[HISS] InV3O6 (R3): maximum site-projected spin moment = 1.686 μ_B
[GGA-PBEsol] tetragonal MoO2 (remark: doubtful): maximum site-projected spin moment = 1.194 μ_B
[SCAN] CuSrBr4 (I4/mcm): maximum site-projected spin moment = 0.501 μ_B
[SCAN+rVV10] CoSn2I6 (C2/m), on the lattice of CoPb2I6 (remark: doubtful: the run may have ended in a false, metastable or unconverged electronic or spin state): maximum site-projected spin moment = 2.367 μ_B
[r²SCAN] MnAlF5 (Immm), +2.4% biaxial strain in the (100) plane: maximum site-projected spin moment = 4.427 μ_B, strain energy = 9.845 meV atom⁻¹, mean in-plane stress σ_∥ (positive = tensile) = 5.168 GPa [measured: unstrained MnAlF5 (phase not stated): ordered moment 4.05 μB (for Mn, 1.2 K)]
[r²SCAN] RbGdO2 (R-3m): maximum site-projected spin moment = 6.925 μ_B
[PBE0] NiCu2SiO4 (P2/m), +0.8% axial strain in the [001] direction: maximum site-projected spin moment = 1.711 μ_B, strain energy = 0.553 meV atom⁻¹, σ (uniaxial, tension positive) = 2.232 GPa
[r²SCAN] FeO (Cmcm): maximum site-projected spin moment = 3.410 μ_B [measured: FeO (Fm-3m): ordered moment 4.03 μB (for Fe, for the composition Fe₀.₉₉O, at 8 K, by neutron diffraction, on a powder)]
[HSE06+D3(BJ)] WV2S2Se4 (Cm): maximum site-projected spin moment = 1.310 μ_B
[r²SCAN] V3Ba2O9 (P21), +0.75% axial strain in the [001] direction: maximum site-projected spin moment = 0.769 μ_B
[rVV10] MgV2Br6 (C2/m), on the lattice of MgV2Cl6: maximum site-projected spin moment = 2.595 μ_B
[GGA-PBEsol] Na2AuCoO4 (Pm): maximum site-projected spin moment = 1.453 μ_B
[MS1] Pt3CoO6 (Cmmm), under 8 GPa (remark: not the ground state): maximum site-projected spin moment = 2.701 μ_B